Calculated properties

C13H5Cl4N2S (P-1) | HSE06 | calculated Eg^dir: 1.58 eV
AgCuF3 (Imma) | HSE06 | calculated Eg^dir: 2.99 eV
CuSi2P3 (Cc) | GW (G₀W₀@r2SCAN) | calculated Eg^dir: 1.05 eV | calculated Eg (with SOC): 1.05 eV | calculated smallest direct gap including spin–orbit coupling (SOC): 1.05 eV
Ag2HgSiSe4 (I-42m) | GW (G₀W₀@r2SCAN) | calculated Eg^dir: 1.06 eV | calculated Eg (with SOC): 0.99 eV | calculated smallest direct gap including spin–orbit coupling (SOC): 1.01 eV
SrCa2RhO5 (Immm) | HSE06 | calculated Eg^dir: 1.63 eV
α-FeP4, with r2SCAN cell and atomic positions | G₀W₀@HSE06 | calculated Eg^dir: 1.91 eV [experiment: band gap 0.32 eV (monoclinic, 300 K, thermal gap, twice the resistivity activation energy, resistivity vs temperature)]
FeS (Cmme) | HSE06 | calculated Eg^dir: 2.24 eV [experiment: FeS (P-62c): band gap 0.1 eV (p-type)]
Ca4PS2 (Cmcm) | HSE06 | calculated Eg^dir: 0.84 eV
laurite (RuS2) | GW (G₀W₀@r2SCAN) | calculated Eg^dir: 1.45 eV | calculated Eg (with SOC): 1.20 eV | calculated smallest direct gap including spin–orbit coupling (SOC): 1.41 eV [experiment: smallest direct gap 1.85 eV, band gap 1.3 eV (single crystal, optical)]
CdZn3O4 (Pmn21) | GW (G₀W₀@r2SCAN) | calculated Eg^dir: 2.36 eV | calculated Eg (with SOC): 2.34 eV | calculated smallest direct gap including spin–orbit coupling (SOC): 2.34 eV [experiment: CdZn3O4 (alloy, P63mc): band gap 2.46 eV (film, near-band-edge luminescence)]
half-Heusler YPtSb | revTPSS | calculated Eg^dir: 0.48 eV [experiment: band gap 0.16 eV (high-temperature resistivity)]
Cu2CrS4 (I-42m) | GW (G₀W₀@r2SCAN) | calculated Eg^dir: 1.35 eV | calculated smallest direct gap including spin–orbit coupling (SOC): 1.35 eV